With AM05, we obtain for KLaHf2O6 in Amm2 a formation energy of -3.34 eV per atom.
With DFT-PBEsol, we obtain for rhombohedral Hf3Zr2O10 in No. 166 ((10-10) biaxial strain, ε = +1.5%) a hole mass (harmonic mean over directions) of 0.707 m_e, an energy relative to the unstrained cell of 5.012 meV/atom and a mean in-plane stress, positive in tension of 5.196 GPa.
Calculations on monoclinic HfTiSi2 in No. 11 ((001)-plane biaxial strain: +2.4%, cell clamped out of plane) with WC yield a density of states within about 0.2 eV of the Fermi level of 0.299 states/eV per atom.
Calculations on ThGeSe in I4/mmm with DFT (LDA) (remark: doubtful) yield a density of states within about 0.2 eV of the Fermi level of 0.213 states/eV per atom.
Calculations on shandite-type Ni3Pb2Se2 ((10-10) biaxial strain, ε = +0.75%) with DFT-PBE yield a density of states within about 0.2 eV of the Fermi level of 0.550 states/eV per atom, an energy relative to the unstrained cell of 0.542 meV/atom and a mean in-plane stress, positive in tension of 0.556 GPa.
With Stillinger-Weber (force field), we obtain for trigonal HgZn2SeTe2 in No. 156 (pressurized to 4 GPa) a lowest optical phonon at the zone centre (negative if imaginary) of 41.94 cm⁻¹.
With PET-OMAD-S (machine-learned potential), we obtain for orthorhombic PbCdSTe in No. 59 a shear modulus (Hill average) of 22.02 GPa, a Young's modulus (Hill average) of 58.10 GPa, a Poisson's ratio (Hill average) of 0.319, a longitudinal speed of sound in a polycrystal of 3.299 km/s, a transverse speed of sound in a polycrystal of 1.700 km/s and an elastic Debye temperature of 191.0 K.
Calculations on IrAl3 in P63/mmc with DFT-PBE yield a volume of 15.6 Å³ per atom.
Calculations on orthorhombic InB2N2P in No. 38 with DFT (LDA) (remark: doubtful) yield a hole mass (harmonic mean over directions) of 0.508 m_e.
Calculations on CaF2-type cobalt disilicide with r2SCAN+rVV10 (remark: without LO-TO splitting) yield a highest zone-center phonon frequency of 355 cm⁻¹.
With r2SCAN+D3(BJ), we obtain for orthorhombic WMo3S8 in No. 44 a hole mass (harmonic mean over directions) of 0.708 m_e.
With DFT-PBE, we obtain for a sheet of MoReS4 a work function of 4.46 eV.
With DFT-r2SCAN, we obtain for hexagonal Fe6GaSn in No. 187 (spin-paired calculation) a density of states within about 0.2 eV of the Fermi level of 2.537 states/eV per atom.
Calculations on CrO3 in Ama2 (+0.75% uniaxial strain along [001]) with DFT (LDA) yield an energy relative to the unstrained cell of 0.023 meV/atom and a uniaxial stress, positive in tension of 0.078 GPa.
With MACE-MPA-0 (machine-learned potential), we obtain for tetragonal NbZrSn2O8 in No. 115 a volume of 11.9 Å³ per atom.
Calculations on Bi6Te5Se in P3m1 (-2% biaxial strain in the (0001) plane) with PBE+D3(BJ) yield a lattice constant a of 4.300 Å, a lattice constant c of 24.19 Å, a density of 8.446 g/cm³, a mean distance to the nearest neighbour of 3.066 Å, a shortest distance from Bi to its first shell of neighbours of 3.033 Å and a longest distance from Bi to its first shell of neighbours of 3.231 Å.
With revPBE, we obtain for trigonal InAlN2 in No. 156 ((0001) biaxial strain, ε = -1%) an energy relative to the unstrained cell of 2.429 meV/atom and a mean in-plane stress, positive in tension of -2.886 GPa.
Calculations on wurtzite CdS in P63mc with DFT-PBE yield a computed band gap of 1.11 eV. Experiment gives it a band gap of 2.42 eV.
With rev-vdW-DF2, we obtain for trigonal InGaS2 in No. 156 (fixed InGaSe2 cell) a computed band gap of 0.36 eV.
Calculations on hexagonal ZnTe (zinc telluride) in No. 186 with DFT-PBEsol yield a lattice constant a of 4.279 Å, a lattice constant c of 21.02 Å, a density of 5.768 g/cm³ and a mean distance to the nearest neighbour of 2.621 Å. In the lab, ZnTe (zincblende, F-43m) shows a density of 5.636 g/cm³.
Calculations on hexagonal lanthanum sesquioxide in No. 164 ((11-20) biaxial strain, ε = -1.5%) with DFT-PBEsol yield a strain normal to the (11-20) plane of 1.546 %.
With GLLB-SC, we obtain for tetragonal ZnCdTe2 in No. 115 a computed smallest direct gap of 1.610 eV.
With DFT-PBEsol, we obtain for hexagonal CaGa2 in No. 191 (initial space group P6/mmm) (remark: doubtful) a lattice constant a of 4.343 Å and a shortest distance from Ga to another atom of 2.507 Å. Measurements on it find a = 4.32, c = 4.32 Å (C32).
Calculations on tetragonal LuAgS2 in No. 141 ((100)-plane biaxial strain: +1.6%, cell clamped out of plane) with DFT-r2SCAN yield a mean electron effective mass of 0.28 electron masses.